DFT results

AlAu (space group P21/m), (10-1) face
functional: DFT-LDA
surface energy: 1.03 J/m²

SnAl4Sb2Te (space group I-4)
functional: r2SCAN+rVV10
G: 29 GPa
tensile modulus: 74 GPa

ZnBiO2F (space group P4mm)
functional: r2SCAN+D4
D_calc: 7.58 g/cm³
E_hull (compound itself excluded from the hull): 33 meV per atom

Au2ZnSiSe4 (space group I-4)
functional: r2SCAN meta-GGA
ΔE_f: -0.30 eV atom⁻¹

Co2MnSi3 (space group Cmmm), (100) face
functional: r2SCAN meta-GGA
surface energy: 1.29 J/m²

Ba4Hf3O12 (space group C2/c)
functional: r2SCAN+rVV10
D_calc: 7.49 g/cm³
E_hull (compound itself excluded from the hull): 59 meV per atom
cohesive energy per atom: 6.55 eV atom⁻¹

ZnPtPd4I (space group P4/mmm)
functional: r2SCAN meta-GGA
D_calc: 11.05 g/cm³
E_hull (compound itself excluded from the hull): 113 meV per atom
cohesive energy per atom: 3.71 eV atom⁻¹
DOS at E_F: 0.55 per eV per atom

WC-type VN
functional: r2SCAN meta-GGA
volume per atom: 8.5 Å3/atom
lab value: VN (Fm-3m): volume = 8.77 Å³/atom (diffraction)

MoBiTlO5 (space group P-1)
functional: r2SCAN meta-GGA
D_calc: 6.46 g/cm³
E_hull (compound itself excluded from the hull): 33 meV per atom
cohesive energy per atom: 4.71 eV atom⁻¹

In2Pd (space group Fm-3m), interstitial H (H_i)
functional: r2SCAN meta-GGA
binding energy of a single interstitial H atom: -0.66 eV
ΔV on adding one H atom: 3.4 Å³
H-induced change in net cell magnetic moment (one atom added): 0.00 Bohr magnetons

AlMo3B8 (space group P6/mmm), interstitial H (H_i)
functional: r2SCAN meta-GGA
binding energy of a single interstitial H atom: -1.97 eV
ΔV on adding one H atom: 8.3 Å³
H-induced change in net cell magnetic moment (one atom added): 0.00 Bohr magnetons

Y4PbTe3 (space group I4/mmm)
functional: r2SCAN+rVV10
G: 37 GPa
tensile modulus: 92 GPa

Al3YLa12N6 (space group P4/mmm)
functional: r2SCAN meta-GGA
ΔE_f: -1.03 eV atom⁻¹

AgHf2Te2 (space group I4/mmm)
functional: r2SCAN+D4
volume per atom: 24.3 Å3/atom

Nb3AuY12O28 (space group P2)
functional: HSE06 hybrid DFT
net spin moment: 0.00 Bohr magnetons per atom

BiPt4Pd4 (space group I4/mmm), (110) face
functional: r2SCAN+rVV10
surface energy: 1.82 J/m²